Benchmark for CdC5ONH5Cl2 (C2/c)

### Volume
| source | value | notes |
|---|---|---|
| r²SCAN+rVV10 | 12.5 Å³/atom | calculated |
| lab | 12.86 Å³/atom | 293 K, diffraction |